orthorhombic Te<sub>3</sub>Y (space group Cmcm, No. 63) by r2SCAN0 → cell volume per atom 30.3 Å3/atom
Pb2V2O5(SeO3)2 (space group P-1) by GGA-PBEsol → cell volume per atom 13.9 Å3/atom [experiment: volume = 14.04 Å³/atom (293 K, diffraction)]
scheelite-type SrMoO4 (space group I41/a) by AM05 → cell volume per atom 14.7 Å3/atom [experiment: volume = 14.64 Å³/atom (298 K, diffraction)]
α-Cd<sub>3</sub>P<sub>2</sub> by r2SCAN0 → cell volume per atom 23.6 Å3/atom [experiment: Cd3P2 (Pn-3m): volume = 22.25 Å³/atom (diffraction)]
carlinite (STl<sub>2</sub>) by HSE (remark: it relaxed far from the starting structure) → cell volume per atom 34.2 Å3/atom [experiment: volume = 28.71 Å³/atom (diffraction)]
hexagonal H<sub>9</sub>K<sub>2</sub>Re (space group P-62m, No. 189) by PBE+D3 → cell volume per atom 11.6 Å3/atom [experiment: volume = 12.30 Å³/atom (diffraction)]
orthorhombic Ba<sub>2</sub>In<sub>2</sub>Se<sub>5</sub> (space group Pbca, No. 61) by r2SCANh → cell volume per atom 31.5 Å3/atom [experiment: volume = 30.57 Å³/atom (diffraction)]
Ba3P3O10Cl (space group Pca21) by DFT-LDA → cell volume per atom 15.7 Å3/atom [experiment: volume = 16.64 Å³/atom (293 K, diffraction)]